Computed values

When MoH (space group P42/mmc) (on the lattice of TiH) is calculated with optB86b-vdW, the computed bandgap energy is 0.00 eV.
We ran GGA-PBEsol on Ga3Al2N5 (space group R3m) (-0.75% biaxial strain in the (0001) plane) and found that its computed bandgap energy is 2.35 eV. In the lab, Al0.4Ga0.6N (alloy, wurtzite, P63mc) shows a band gap of 4.22 eV (film, 295 K, optical transmission).
When AuAlS2 (space group P4/mmm) (+1% biaxial strain in the (010) plane) is calculated with DFT-LDA, the computed bandgap energy is 0.00 eV.
When Zn10SSe8Te (space group Cm) (-3% biaxial strain in the (001) plane, other dimensions held) is calculated with PBE+D3(BJ), the computed bandgap energy is 1.24 eV.
We ran SCAN on ScBi2FeO6 (space group R3) (+1.5% uniaxial strain along [0001]) (remark: not the ground state) and found that its computed bandgap energy is 1.84 eV.
We ran MS2 on TaRuCoPt (space group P4mm) and found that its computed bandgap energy is 0.00 eV.
When BP (space group Fmm2) is calculated with GFN1-xTB (tight binding), the computed bandgap energy is 0.42 eV. In the lab, BP (F-43m) shows a band gap of 2.1 eV (indirect).
We ran HSEsol on WMoS4 (space group C2/m) and found that its computed bandgap energy is 1.30 eV. Experiment gives WMoS4 (alloy, P63/mmc) a band gap of 1.4 eV (photoluminescence at ambient conditions).